crystal  symmetry  system  method  remark  result  experiment
InAlZn$_4$Sr$_2$Si$_2$  C2  -  AM05  -  volume per atom 20 Å^3/atom  -
WNb$_2$C$_2$  R3m  -  DFT-r2SCAN  -  300 K lattice-scattering resistivity in the basal plane 28.83 μΩ-cm; e-ph resistivity at 300 K (I ∥ c) 19.57 μΩ-cm; electron-phonon interaction constant lambda 0.824; electron mean free path at 300 K 3.572 nm  -
Cs$_2$Ca$_2$AsBi  P4mm  -  DFT-r2SCAN  -  frequency of the lowest Γ-point optical mode (negative values denote imaginary frequencies) 35.85 1/cm; mean κ$_{lat}$ (T = 300 K) 1.107 W/mK; lattice thermal conductivity perpendicular to the c axis at 300 K 1.417 W/mK; c-axis κ$_{lat}$ at 300 K 0.486 W/mK; average lattice thermal conductivity of the isotopically pure crystal at 300 K 1.118 W/mK  -
AuAg$_2$  I4/mmm  -  PET-OMat-S (machine-learned potential)  -  frequency of the lowest Γ-point optical mode (negative values denote imaginary frequencies) 74.32 1/cm  -
InRb$_2$CsBr$_2$Cl$_2$  P2/m  -  DFT-PBEsol  -  orientationally averaged electronic relative permittivity ε$_r$,∞ 3.013; direction-averaged n(0) 1.736  -
1T-TiSe$_2$  -  -  r²SCAN+D3(BJ)  -  ΔE$_f$ -1.3 eV per atom  -
NbTi$_2$Ge$_2$Si$_4$  C222  -  DFT-PBEsol  -  ΔE$_f$ -0.6 eV per atom  -
LaNiO2  P4/mmm  -3% biaxial strain in the (100) plane, other dimensions held  PBEsol+DMFT  -  largest screened d-shell local moment in the paramagnetic phase 0.705 Bohr magnetons; maximum instantaneous local moment of a d shell 1.079 Bohr magnetons; quasiparticle mass enhancement 1/Z 7.989  -
Mg$_4$Sb$_2$O  I4/mmm  -  DFT (LDA)  without LO-TO splitting  highest optical phonon frequency at Γ 363 1/cm  -
Ti2PdN  P63/mmc  -  MS2  -  ΔE$_f$ -1.2 eV per atom  -
ScInBiO2  I4mm  -  DFT-r2SCAN  -  ΔE$_f$ -1.9 eV per atom  -
Ge$_2$SeTe  R3m  under uniaxial strain of +1.5% in the [1$\bar{1}$00] direction  rVV10  without LO-TO splitting  highest optical phonon frequency at Γ 196 1/cm  -
SrCaNI  P-3m1  -  DFT-PBEsol  -  electron effective mass m* 0.67 m0  -
cubic SrCl$_2$  -  under uniaxial strain of -0.8% in the [110] direction  rev-vdW-DF2  -  volume per atom 29 Å^3/atom  unstrained SrCl2 (Fm-3m): volume 28.30 Å³/atom (diffraction)
NbAl2Mn3  P4/mmm  on the lattice of HfAl2Mn3  PET-OMat-S (machine-learned potential)  doubtful: it relaxed to a cell whose proportions differ from the given one's by over 8%  frequency of the lowest Γ-point optical mode (negative values denote imaginary frequencies) 122.0 1/cm  -
Cs2HfCl2I4  C2/m  -  r²SCAN+D3(BJ)  -  volume per atom 40 Å^3/atom  -
Ti2GaN  P63/mmc  -  optB88-vdW  doubtful: it includes the strain energy of another functional's geometry  ΔE$_f$ -1.3 eV per atom  -
Ag2ZrTeO6  R3  -  DFT-PBEsol  -  frequency of the lowest Γ-point optical mode (negative values denote imaginary frequencies) 68.44 1/cm  -
PbSi5C6  P-4m2  -  GFN1-xTB (tight binding)  doubtful  electron effective mass m* 0.50 m0  -
Sr2Li3Al4Si  P-4m2  -  MACE-MPA-0 (machine-learned potential)  -  bulk modulus K 38 GPa  -
HfCr2SiC4  P3m1  -  WC  doubtful: the average over energy may be far from the value at the Fermi level itself, and can even change the other way  density of electronic states g(E) within roughly 0.2 eV on either side of the Fermi level 0.444 states/eV per atom  -
L10 FeNi  P4/mmm  shear strain of +2.4% between the [001] and [100] directions  HISS  doubtful: it relaxed to a cell whose proportions differ from the given one's by over 8%  density of electronic states g(E) within roughly 0.2 eV on either side of the Fermi level 0.171 states/eV per atom; spin polarization ratio near the Fermi energy 16.91 %; largest local spin magnetic moment μ$_{spin}$ 3.329 Bohr magnetons; elastic strain energy -71.97 meV per atom; shear stress -1.079 GPa  unstrained Fe0.5Ni0.5 (alloy, Fm-3m): ordered moment 2.54 μB (single crystal, for Fe, 300 K, disordered, neutron scattering)
IrB$_3$  P$\bar{6}$m2  -  DFT-r2SCAN  -  volume per atom 8 Å^3/atom  -
Co2MnNiB2  Fmm2  -  DFT-r2SCAN  -  frequency of the lowest Γ-point optical mode (negative values denote imaginary frequencies) 144.1 1/cm  -
Ag$_2$BeI$_4$  I$\bar{4}$2m  -  DFT-PBEsol  -  volume per atom 33 Å^3/atom  -
PbZrSr$_2$O$_6$  P2$_1$/c  -  DFT-PBEsol  doubtful  hole eff. mass (directional harmonic avg.) 1.242 m0  -
CoPtCu10  C2/m  at 3 GPa  DFT (LDA)  -  density of electronic states g(E) within roughly 0.4 eV on either side of the Fermi level 0.596 states/eV per atom; spin polarization ratio near the Fermi energy -41.43 %; largest local spin magnetic moment μ$_{spin}$ 1.135 Bohr magnetons  -
MoVC$_2$  R3m  -  SevenNet-0 (machine-learned potential)  -  ΔE$_f$ -0.3 eV per atom  -
AuPt$_2$Ti$_3$  P4/mmm  -  revTPSS  -  density of electronic states g(E) within roughly 0.2 eV on either side of the Fermi level 1.211 states/eV per atom  -
Be$_4$SeTe$_3$  P$\bar{4}$m2  at 4 gigapascals  M06  -  calculated energy band gap 3.4 eV  -
CaO2  C2/c  -4.5% biaxial strain in the (001) plane, other dimensions held  DFT-r2SCAN  -  average nearest-neighbor distance ⟨d$_{NN}$⟩ 1.766 Å; minimum distance from Ca to its nearest neighbors 2.330 Å; maximum first-shell bond length around calcium 2.356 Å  -
zinc-blende GaN  -  +2.4% (110) biaxial strain  DFT-r2SCAN  -  frequency of the lowest Γ-point optical mode (negative values denote imaginary frequencies) 500.2 1/cm; orientationally averaged electronic relative permittivity ε$_r$,∞ 5.718; direction-averaged n(0) 2.391  unstrained GaN (zincblende, F-43m): electronic permittivity 5.3 (300 K), refractive index 2.5 (at 413 nm)